| compound | space group | case | theory | remark | result | expt. |
|---|---|---|---|---|---|---|
| Ba2BiNbO6 | P4/mmm | - | GGA-PBEsol | - | density 7.135 g/cm³; mean distance to the nearest neighbour 2.246 Å; lattice constant a 4.279 Å; lattice constant c 8.547 Å; mean distance from the Ba site to its 12 nearest neighbours 3.027 Å | - |
| Ag2Cu3NiSi2 | R3m | P = 3 GPa | PET-OMAD-S (machine-learned potential) | - | volume 12.6 Å³ per atom | - |
| Ba2SnPbO6 | Fm-3m | biaxial ε∥ = -2%, (001) plane | GGA-PBE | - | lowest optical phonon at the zone centre (negative if imaginary) -149.8 cm⁻¹ | - |
| CrFeO3 | R3c | biaxial ε∥ = +2%, (0001) plane | GGA-PBE | - | largest spin moment on one atom 3.675 μB; mean in-plane stress, positive in tension 6.509 GPa | - |
| CdBeSeTe | Pmm2 | - | GGA-PBE | - | lowest optical phonon at the zone centre (negative if imaginary) 65.57 cm⁻¹ | - |
| La2RhIn8 | P4/mmm | - | AM05 | - | density of states within about 0.4 eV of the Fermi level 0.433 states/eV per atom | - |
| Ga4PAs3 | Amm2 | - | PBEsol+SOC | - | hole mass (harmonic mean over directions) 0.062 m_e | - |
| GaAlN2 | P3m1 | -2.4% biaxial strain parallel to (0001), zero out-of-plane strain | GGA-PBE | - | calculated smallest direct gap 2.928 eV | - |
| Ta2Si3Ge | Amm2 | - | DFT-LDA | - | density of states within about 0.2 eV of the Fermi level 0.270 states/eV per atom | - |
| cubic BaFeO3 | Pm-3m | non-spin-polarized | GGA-PBE | doubtful | density of states within about 0.4 eV of the Fermi level 1.260 states/eV per atom | - |
| Ga3B2NP4 | R3m | +2.25% shear strain between [0001] and [11-20] | DFT-LDA | - | energy relative to the unstrained cell 1.552 meV/atom; shear stress 1.521 GPa | - |
| AuCu3-type LuPt3 | - | - | GGA-PBEsol | - | density 19.34 g/cm³; mean distance to the nearest neighbour 2.847 Å; lattice constant a 4.027 Å; mean distance from the Lu site to its 12 nearest neighbours 2.847 Å | a = 4.027 Å (X-ray powder diffraction) |
| HgZnSeTe | R3m | uniaxially strained by -1% along [0001] | PW91 | - | energy relative to the unstrained cell 0.576 meV/atom; uniaxial stress, positive in tension -0.548 GPa | - |
| GeBi2Sb2Te7 | P3m1 | biaxial ε∥ = +3%, (0001) plane | r²SCAN | doubtful: the gap is so narrow that the bands may be inverted | hole mass (harmonic mean over directions) 0.055 m_e | - |
| Ti2CoAl3 | P4mm | at 7.5 GPa | GGA-PBE | - | density of states within about 0.2 eV of the Fermi level 0.733 states/eV per atom | - |
| monoclinic ZrO2 | P21/c | -1.5% biaxial strain in the (010) plane | PET-OMat-S (machine-learned potential) | - | volume 11.8 Å³ per atom | unstrained ZrO2 (P21/c): volume 11.70 Å³/atom (diffraction) |
| Sb2Te3 | - | sheet | PBE+D4 | - | electron affinity 4.24 eV | - |
| K2NiF4-type Sr2HfO4 | - | - | SCAN | - | hole mass (harmonic mean over directions) 1.513 m_e | - |
| thortveitite-type Mg2As2O7 | - | - | GGA-PBEsol | - | calculated band gap 3.37 eV | - |
| TiMn2NbO8 | Cmmm | fixed TiV2NbO8 cell | HSEsol | doubtful: differences from other cells or methods may come from unequal k-meshes, smearings or other settings | largest spin moment on one atom 3.021 μB | - |
| Ga7N2P5 | R3m | biaxial ε∥ = +1%, (0001) plane | GGA-PBEsol | - | calculated band gap 0.00 eV | - |
| C | Fd-3m | - | SCC-DFTB (tight binding) | without LO-TO splitting | top optical phonon 1402 cm⁻¹ | highest zone-centre phonon 1332 cm⁻¹ (diamond, single crystal, T2g, Raman) |
| Ga2AlSb3 | I-4m2 | - | GGA-PBE | - | lattice constant a 4.414 Å; lattice constant c 18.54 Å; density 4.890 g/cm³; mean distance to the nearest neighbour 2.693 Å; shortest distance from Sb to its first shell of neighbours 2.691 Å; longest distance from Sb to its first shell of neighbours 2.695 Å | - |
| HfTiN2 | P4/mmm | - | r²SCAN | - | density of states within about 0.2 eV of the Fermi level 0.400 states/eV per atom; mean Fermi velocity 7.541 10⁵ m/s; shear modulus (Hill average) 180.6 GPa; Young's modulus (Hill average) 446.5 GPa; elastic constant C11 517.5 GPa; elastic constant C12 199.9 GPa | - |
| MgZn2O3 | P63mc | - | MACE-MPA-0 (machine-learned potential) | - | volume 12.3 Å³ per atom | - |
| L12 HfIr3 | - | - | r2SCAN+rVV10 | - | bulk modulus 311 GPa | bulk modulus 297.9 GPa (sound velocity) |
| RuCoNi | Cm | - | SevenNet-0 (machine-learned potential) | - | energy of formation 0.12 eV per atom | - |
| TiSiO4 | C2 | +0.5% biaxial strain in the (001) plane | GGA-PBEsol | - | calculated band gap 3.87 eV | - |
| B3As3N8 | Pm | - | DFT-LDA | doubtful: it includes the strain energy of another functional's geometry | energy of formation -0.22 eV per atom | - |
| Mg2SnSiN4 | I-4 | -0.8% uniaxial strain along [001] | DFT-LDA | - | hole mass (harmonic mean over directions) 1.051 m_e; energy relative to the unstrained cell 0.233 meV/atom; uniaxial stress, positive in tension -0.734 GPa | - |
| InGa4AlN6 | P3m1 | - | GGA-PBE | - | calculated band gap 1.09 eV | - |
| α-MnSO4 | - | +2.4% [010] uniaxial strain, lateral dimensions fixed | GGA-PBE | - | calculated band gap 1.57 eV | - |